Calculated properties

Calculations on AlBN2 (space group P-4m2, tetragonal) (-1% isotropic strain within the (110) plane) with GGA-PBEsol yield a strain perpendicular to the (110) plane of 0.926 %. With revPBE+D3(BJ), we obtain for low cristobalite (silica) (+3.6% isotropic strain within the (001) plane) an atomic volume of 13.9 Å^3/atom. Experiment gives unstrained SiO2 (P41212) a volume of 14.11 Å³/atom (10 K, diffraction). With SevenNet-l3i5 (machine-learned potential), we obtain for Au2Cl3 (space group R-3c) (remark: without LO-TO splitting) a maximum zone-center phonon frequency (no LO-TO splitting) of 204 cm⁻¹. Calculations on ordered Hg0.5Zn0.5S (space group P3m1, trigonal) with SevenNet-l3i5 (machine-learned potential) yield a lowest zone-centre optic mode frequency (negative when imaginary) of 43.06 cm⁻¹. Calculations on SbTaBi2I2 (space group P-6m2, hexagonal) with GGA-PBE yield a computed band-gap energy of 0.00 eV. Calculations on MgLiF3 (space group Pm-3m, cubic) with GGA-PBE (remark: without LO-TO splitting) yield a maximum zone-center phonon frequency (no LO-TO splitting) of 645 cm⁻¹. Calculations on delta′-niobium nitride (space group P6_3/mmc, hexagonal) (NiAs-type starting geometry) with BLYP yield an atomic volume of 11.6 Å^3/atom. Experiment gives it a volume of 10.55 Å³/atom (diffraction). Calculations on Al6GaPAs6 (space group Imm2, orthorhombic) with GFN1-xTB (tight binding) yield an atomic volume of 21.9 Å^3/atom. With MACE-MPA-0 (machine-learned potential), we obtain for Co7Mo4Ta2 (space group R3m, rhombohedral) a second-order elastic constant C44 of 77.72 GPa, an isotropic Poisson ratio (VRH) of 0.322, a longitudinal sound velocity v_l (polycrystalline) of 5.443 km s⁻¹, an isotropic aggregate V_S of 2.790 km s⁻¹ and a Debye temperature Θ_D from the average sound velocity of 396.1 K. With GFN1-xTB (tight binding), we obtain for a sheet of MoW3S2Se6 (+2% biaxial strain in its plane) (remark: doubtful) a harmonic mean of the directional hole effective masses of 1.517 m0. With SCAN, we obtain for MnMoP2 (space group P-3m1, trigonal) a net magnetization of 0.53 μ_B/atom. Calculations on In2Ga2SSe3 (space group P3m1) with PBE0@PBE yield a computed band-gap energy of 1.70 eV. Calculations on Ru3Cu2NiAl6 (space group Cmmm) (-3.6% uniaxial strain along [010], other dimensions held) with rev-vdW-DF2 yield a computed band-gap energy of 0.00 eV. With HSE06@PBE, we obtain for ilmenite-type lithium tantalate (space group R-3, rhombohedral) (shear strain of +1.8% between the [11-20] and [0001] directions) a computed minimum direct energy gap of 6.325 eV. Measurements on unstrained LiTaO3 (R3c) find a smallest direct gap of 4.9 eV (298 K). With PET-OMat-S (machine-learned potential), we obtain for Ga2Pd3Sb2 (space group C2/m, monoclinic) a G_H of 25.11 GPa and a VRH-averaged elastic modulus E of 68.97 GPa. With GGA-PBEsol, we obtain for α2-trititanium aluminide (shear strain of +3.6% between the [0001] and [1-100] directions) a lowest zone-centre optic mode frequency (negative when imaginary) of 141.4 cm⁻¹. With HSE06@PBE, we obtain for SnHfO4 (space group P-4m2, tetragonal) a computed band-gap energy of 3.38 eV. With MACE-MPA-0 (machine-learned potential), we obtain for AlAu2Mg (space group P6_3/mmc, hexagonal) (-1% uniaxial strain parallel to [0001]) a strain energy of 0.546 meV atom⁻¹ and a tension-positive uniaxial stress of -0.981 GPa. Calculations on ordered Ba0.5Sr0.25Ca0.25TiO3 (space group I4/mmm, tetragonal) with PBE0 yield a computed minimum direct energy gap of 4.147 eV. Calculations on Nb2TaZr2N5 (space group R3m, rhombohedral) (-2.25% isotropic strain within the (0001) plane) with GGA-PBEsol yield an atomic volume of 10.8 Å^3/atom. With DFT-LDA, we obtain for silver aluminate (AgAlO2) (space group P3m1, trigonal) a formation enthalpy of -1.79 eV per atom. With WC, we obtain for Sn3Sb2 (space group Pn-3m, cubic) a computed band-gap energy of 0.00 eV. When Sn3Sb2 (phase not stated) is measured, the band gap is 0 eV (a metal, no gap). With GGA-PBEsol, we obtain for molybdenum (Mo) (space group Im-3m, cubic) (+2.4% biaxial strain parallel to (001), zero out-of-plane strain) a mean density of states in a window of roughly ±0.2 eV centred on E_F of 0.640 states/eV per atom, an average electron speed at the Fermi level of 7.597 10⁵ m/s, a strain energy of 34.44 meV atom⁻¹ and a mean in-plane stress σ_∥ (positive = tensile) of 14.17 GPa. Calculations on hexagonal mercuric oxide with HSE06@PBE yield a computed band-gap energy of 2.18 eV. Measurements on HgO (montroydite, Pnma) find a band gap of 1.9 eV.